First-principles data

| compound | symmetry | method | remark | result | experiment |
|---|---|---|---|---|---|
| FeAs3O9 | Cc | r2SCAN+U | - | highest phonon frequency ω_max 1006 cm⁻¹; DOS-weighted average phonon frequency ωav 414 cm⁻¹; first-moment Debye temperature 794 K; maximum phonon gap 238 cm⁻¹; zero-point energy (ZPE) 77.0 meV per atom; heat capacity per unit mass at constant volume and 298 K 0.546 J/g·K | - |
| SmTaO4 | P2/c | DFT-r2SCAN | - | highest phonon frequency ω_max 830 cm⁻¹; highest zone-center longitudinal optical phonon frequency 830 cm⁻¹; DOS-weighted average phonon frequency ωav 357 cm⁻¹; first-moment Debye temperature 686 K; maximum phonon gap 0 cm⁻¹; zero-point energy (ZPE) 66.5 meV per atom | - |
| Ba2Ca2BiSbO | I4mm | r2SCAN+rVV10 | - | highest phonon frequency ω_max 334 cm⁻¹; highest zone-center longitudinal optical phonon frequency 330 cm⁻¹; DOS-weighted average phonon frequency ωav 135 cm⁻¹; first-moment Debye temperature 260 K; maximum phonon gap 0 cm⁻¹; zero-point energy (ZPE) 25.2 meV per atom | - |
| C3H3N3O2 | P21/c | r2SCAN+rVV10 | - | highest phonon frequency ω_max 3280 cm⁻¹; highest zone-center longitudinal optical phonon frequency 3280 cm⁻¹; DOS-weighted average phonon frequency ωav 1002 cm⁻¹; first-moment Debye temperature 1923 K; maximum phonon gap 1295 cm⁻¹; zero-point energy (ZPE) 186.4 meV per atom | - |
| Sr6AlIr2O12 | C2/m | DFT-r2SCAN | may be too low, without LO-TO splitting | highest phonon frequency ω_max 799 cm⁻¹ | - |
| Cs2TcF6 | P-3m1 | DFT-r2SCAN | - | highest phonon frequency ω_max 605 cm⁻¹; highest zone-center longitudinal optical phonon frequency 605 cm⁻¹; DOS-weighted average phonon frequency ωav 229 cm⁻¹; first-moment Debye temperature 439 K; maximum phonon gap 224 cm⁻¹; zero-point energy (ZPE) 42.6 meV per atom | - |
| MgHg3S4 | P-43m | r2SCAN+rVV10 | - | highest phonon frequency ω_max 364 cm⁻¹; highest zone-center longitudinal optical phonon frequency 357 cm⁻¹; DOS-weighted average phonon frequency ωav 173 cm⁻¹; first-moment Debye temperature 332 K; maximum phonon gap 54 cm⁻¹; zero-point energy (ZPE) 32.2 meV per atom | - |
| LuRhO3 | Pnma | DFT-r2SCAN | - | highest phonon frequency ω_max 670 cm⁻¹; highest zone-center longitudinal optical phonon frequency 670 cm⁻¹; DOS-weighted average phonon frequency ωav 347 cm⁻¹; first-moment Debye temperature 665 K; maximum phonon gap 7 cm⁻¹; zero-point energy (ZPE) 64.5 meV per atom | - |
| TlYbS2 | R-3m | DFT-r2SCAN | may be too low, without LO-TO splitting | highest phonon frequency ω_max 252 cm⁻¹ | - |
| Cu2MnGaSe4 | I-42m | DFT-r2SCAN | - | highest phonon frequency ω_max 243 cm⁻¹; DOS-weighted average phonon frequency ωav 152 cm⁻¹; first-moment Debye temperature 291 K; maximum phonon gap 18 cm⁻¹; zero-point energy (ZPE) 28.2 meV per atom; heat capacity per unit mass at constant volume and 298 K 0.334 J/g·K | - |
| AgFeO2 | C2/c | r2SCAN+U | - | highest phonon frequency ω_max 622 cm⁻¹; DOS-weighted average phonon frequency ωav 295 cm⁻¹; first-moment Debye temperature 565 K; maximum phonon gap 0 cm⁻¹; zero-point energy (ZPE) 54.8 meV per atom; heat capacity per unit mass at constant volume and 298 K 0.419 J/g·K | - |
| jeppeite (K2Ti6O13) | C2/m | DFT-r2SCAN | - | highest phonon frequency ω_max 955 cm⁻¹; highest zone-center longitudinal optical phonon frequency 955 cm⁻¹; DOS-weighted average phonon frequency ωav 371 cm⁻¹; first-moment Debye temperature 711 K; maximum phonon gap 0 cm⁻¹; zero-point energy (ZPE) 68.9 meV per atom | - |
| Ti2In5 | P4/mbm | DFT-r2SCAN | - | highest phonon frequency ω_max 245 cm⁻¹; DOS-weighted average phonon frequency ωav 133 cm⁻¹; first-moment Debye temperature 256 K; maximum phonon gap 0 cm⁻¹; zero-point energy (ZPE) 24.8 meV per atom; heat capacity per unit mass at constant volume and 298 K 0.251 J/g·K | - |
| BaB2S6 | Cmce | DFT-r2SCAN | - | highest phonon frequency ω_max 762 cm⁻¹; DOS-weighted average phonon frequency ωav 322 cm⁻¹; first-moment Debye temperature 619 K; maximum phonon gap 108 cm⁻¹; zero-point energy (ZPE) 60.0 meV per atom; heat capacity per unit mass at constant volume and 298 K 0.504 J/g·K | - |
| rock-salt LaS | Fm-3m | r2SCAN+rVV10 | - | highest phonon frequency ω_max 265 cm⁻¹; DOS-weighted average phonon frequency ωav 174 cm⁻¹; first-moment Debye temperature 334 K; maximum phonon gap 132 cm⁻¹; zero-point energy (ZPE) 32.4 meV per atom; heat capacity per unit mass at constant volume and 298 K 0.272 J/g·K | Debye temperature 276 K (calorimetric, low-temperature specific heat) |
| BaAg2MnS4 | I222 | DFT-r2SCAN | - | highest phonon frequency ω_max 359 cm⁻¹; DOS-weighted average phonon frequency ωav 153 cm⁻¹; first-moment Debye temperature 293 K; maximum phonon gap 40 cm⁻¹; zero-point energy (ZPE) 28.4 meV per atom; heat capacity per unit mass at constant volume and 298 K 0.350 J/g·K | - |
| CuMgP2O7 | P-1 | DFT-r2SCAN | - | highest phonon frequency ω_max 1248 cm⁻¹; highest zone-center longitudinal optical phonon frequency 1248 cm⁻¹; DOS-weighted average phonon frequency ωav 502 cm⁻¹; first-moment Debye temperature 964 K; maximum phonon gap 189 cm⁻¹; zero-point energy (ZPE) 93.4 meV per atom | - |
| MnIn2Cr2S6 | C2/m | DFT-r2SCAN | may be too low, without LO-TO splitting | highest phonon frequency ω_max 300 cm⁻¹ | - |
| Er2O2(CN2) | P-3m1 | DFT-r2SCAN | - | highest phonon frequency ω_max 2236 cm⁻¹; highest zone-center longitudinal optical phonon frequency 2236 cm⁻¹; DOS-weighted average phonon frequency ωav 458 cm⁻¹; first-moment Debye temperature 878 K; maximum phonon gap 718 cm⁻¹; zero-point energy (ZPE) 85.1 meV per atom | - |
| NaNi(SO4)F | C2/c | r2SCAN+U | - | highest phonon frequency ω_max 1191 cm⁻¹; highest zone-center longitudinal optical phonon frequency 1191 cm⁻¹; DOS-weighted average phonon frequency ωav 434 cm⁻¹; first-moment Debye temperature 832 K; maximum phonon gap 344 cm⁻¹; zero-point energy (ZPE) 80.7 meV per atom | - |
| K3Gd(PO4)2 | P21/m | DFT-r2SCAN | - | highest phonon frequency ω_max 1123 cm⁻¹; highest zone-center longitudinal optical phonon frequency 1123 cm⁻¹; DOS-weighted average phonon frequency ωav 404 cm⁻¹; first-moment Debye temperature 774 K; maximum phonon gap 322 cm⁻¹; zero-point energy (ZPE) 75.1 meV per atom | - |
| TlBiS2 | R-3m | r2SCAN+rVV10 | - | highest phonon frequency ω_max 249 cm⁻¹; DOS-weighted average phonon frequency ωav 118 cm⁻¹; first-moment Debye temperature 226 K; maximum phonon gap 0 cm⁻¹; zero-point energy (ZPE) 21.9 meV per atom; heat capacity per unit mass at constant volume and 298 K 0.202 J/g·K | - |
| CaPdVO5 | P-1 | DFT-r2SCAN | may be too low, without LO-TO splitting | highest phonon frequency ω_max 908 cm⁻¹ | - |
| BaCaMgAsP | Cmc2_1 | r2SCAN+rVV10 | - | highest phonon frequency ω_max 360 cm⁻¹; highest zone-center longitudinal optical phonon frequency 360 cm⁻¹; DOS-weighted average phonon frequency ωav 172 cm⁻¹; first-moment Debye temperature 329 K; maximum phonon gap 9 cm⁻¹; zero-point energy (ZPE) 31.9 meV per atom | - |
| Sr3Ga3Ge2NbO14 | P321 | DFT-r2SCAN | - | highest phonon frequency ω_max 833 cm⁻¹; highest zone-center longitudinal optical phonon frequency 833 cm⁻¹; DOS-weighted average phonon frequency ωav 360 cm⁻¹; first-moment Debye temperature 690 K; maximum phonon gap 40 cm⁻¹; zero-point energy (ZPE) 66.9 meV per atom | - |
| BeP2N4 | R-3 | DFT-r2SCAN | - | highest phonon frequency ω_max 1244 cm⁻¹; highest zone-center longitudinal optical phonon frequency 1244 cm⁻¹; DOS-weighted average phonon frequency ωav 658 cm⁻¹; first-moment Debye temperature 1262 K; maximum phonon gap 12 cm⁻¹; zero-point energy (ZPE) 122.3 meV per atom | - |
| RbNa3Li12Si4O16 | I4/m | DFT-r2SCAN | - | highest phonon frequency ω_max 1022 cm⁻¹; highest zone-center longitudinal optical phonon frequency 1022 cm⁻¹; DOS-weighted average phonon frequency ωav 433 cm⁻¹; first-moment Debye temperature 830 K; maximum phonon gap 199 cm⁻¹; zero-point energy (ZPE) 80.5 meV per atom | - |
| SnSiO3 | P2/c | DFT-r2SCAN | - | highest phonon frequency ω_max 1162 cm⁻¹; highest zone-center longitudinal optical phonon frequency 1162 cm⁻¹; DOS-weighted average phonon frequency ωav 430 cm⁻¹; first-moment Debye temperature 824 K; maximum phonon gap 43 cm⁻¹; zero-point energy (ZPE) 79.9 meV per atom | - |
| K2LaBiTe4 | P2/m | r2SCAN+rVV10 | - | highest phonon frequency ω_max 162 cm⁻¹; highest zone-center longitudinal optical phonon frequency 162 cm⁻¹; DOS-weighted average phonon frequency ωav 91 cm⁻¹; first-moment Debye temperature 175 K; maximum phonon gap 0 cm⁻¹; zero-point energy (ZPE) 17.0 meV per atom | - |
| γ-WO3 | - | DFT-r2SCAN | - | highest phonon frequency ω_max 1075 cm⁻¹; DOS-weighted average phonon frequency ωav 404 cm⁻¹; first-moment Debye temperature 774 K; maximum phonon gap 88 cm⁻¹; zero-point energy (ZPE) 75.1 meV per atom; heat capacity per unit mass at constant volume and 298 K 0.313 J/g·K | WO3 (phase not stated): Debye temperature 380 K (1 to 55 K, calorimetric, heat capacity) |
| Sc3O3(PO4) | R3m | DFT-r2SCAN | has imaginary modes | highest phonon frequency ω_max 1131 cm⁻¹; highest zone-center longitudinal optical phonon frequency 1131 cm⁻¹ | - |
| A15 Cr3Ir | - | DFT-r2SCAN | - | highest phonon frequency ω_max 289 cm⁻¹; DOS-weighted average phonon frequency ωav 195 cm⁻¹; first-moment Debye temperature 375 K; maximum phonon gap 16 cm⁻¹; zero-point energy (ZPE) 36.3 meV per atom; heat capacity per unit mass at constant volume and 298 K 0.265 J/g·K | Debye temperature 449 K (calorimetric, specific heat) |